[sX-LDA] SnZrTe₁₀ (Amm2): calculated band-gap energy = 0.00 eV
[GGA-PBEsol] Sc2AgGa (P4/mmm), (110) surface, 7.0 Å film: calculated band-gap energy = 0.00 eV
[HSE] La7LuSi8O28 (P1): calculated band-gap energy = 6.22 eV
[DFT-LDA] Sc2Si3 (Fdd2), (100) surface, 9.0 Å film: calculated band-gap energy = 0.00 eV
[HSE] Al₇Ag (R-3m): calculated band-gap energy = 0.00 eV
[HISS] Nb8Ni (I4/mmm), (100) surface, 19.1 Å film: calculated band-gap energy = 0.00 eV
[r²SCAN] TiRh2Al3, (110) film, about 8 Å thick (on the ordered crystal's own axes): calculated band-gap energy = 0.00 eV
[GGA-PBEsol] Ti6GaN, (11-20) film, about 12 Å thick (on the ordered crystal's own axes), with Zr for the outermost Ti: calculated band-gap energy = 0.00 eV
[PBEsol+DMFT] hexagonal palladium monotelluride(10-10), d_slab = 3.6 Å: calculated band-gap energy = 0.00 eV; vs expt.: bulk PdTe (P63/mmc): band gap 0 eV (a metal, no gap)
[HSE] B₂AsP (Pmc2₁): calculated band-gap energy = 1.51 eV
[HSE] Al₃ZnSr₂(010) (Cm), d_slab = 7.0 Å: calculated band-gap energy = 0.00 eV
[EV93] RbCl2F (P4/mmm): calculated band-gap energy = 2.88 eV
[GGA-PBEsol] RhCo5Ni (Cm): calculated band-gap energy = 0.00 eV
[HSEsol] Zn₅Au (P2₁/m): calculated band-gap energy = 0.00 eV
[r2SCAN+rVV10] CrMo₈ (I4/mmm): calculated band-gap energy = 0.00 eV
[r²SCAN] Ca₂CdAsBi(010) (Cmc2₁), d_slab = 8.1 Å: calculated band-gap energy = 0.90 eV
[HSE06+D3(BJ)] Mo₃Ta₂S₁₀ (Cm), 2D form, 2L: calculated band-gap energy = 0.00 eV
[WC] Mg₂NH (Fd-3m): calculated band-gap energy = 0.82 eV
[HSE] cadmium sulfide (Pmmn): calculated band-gap energy = 2.17 eV; vs expt.: CdS (wurtzite, zincblende): band gap 2.42 eV (300 K, direct)
[GGA-PBEsol] CdAg₂GeSe₂Te₂(110) (Fmm2), d_slab = 15.3 Å: calculated band-gap energy = 0.78 eV
[HISS] Hg₂Cd₃S₄Te(100) (Imm2), d_slab = 8.5 Å: calculated band-gap energy = 1.89 eV
[r²SCAN] SnPd₆La₂(10-11) (P-3m1), d_slab = 11.6 Å: calculated band-gap energy = 0.00 eV
[r²SCAN] AlRhIrCa₂ (Imm2): calculated band-gap energy = 0.00 eV
[SOGGA] RhCu2Al3 (P-3m1), (11-20) surface, 6.3 Å film: calculated band-gap energy = 0.00 eV
[HISS] Ra₂GeO₄(001) (I4/mmm), d_slab = 13.3 Å: calculated band-gap energy = 3.50 eV
[GW (G₀W₀@PBEsol)] barium zinc oxysulfide (Cmc2₁): calculated band-gap energy = 3.57 eV; vs expt.: BaZnOS (orthorhombic): band gap 3.9 eV
[HSE] layered perovskite potassium tetrafluoronickelate(II), (001) slab, d_slab = 6.5 Å (remark: not the ground state; doubtful): calculated band-gap energy = 5.30 eV
[HISS] Sn₂AgAs₃(010) (Cc), d_slab = 6.4 Å (remark: doubtful: the gap is so narrow that the bands may be crossed or inverted): calculated band-gap energy = 0.11 eV
[HSE] Al₅NiRh₂Ru₂, slab cut parallel to the (110) plane, t ≈ 8 Å, outermost Ru atoms replaced with Ir: calculated band-gap energy = 0.00 eV
[GGA-PBEsol] PrCu2Sn2 (P4/nmm), (100) surface, 4.4 Å film: calculated band-gap energy = 0.00 eV
[r²SCAN] MgLaCuZn (F-43m): calculated band-gap energy = 0.00 eV
[r²SCAN] PdRhTi₄ (P4/mmm): calculated band-gap energy = 0.00 eV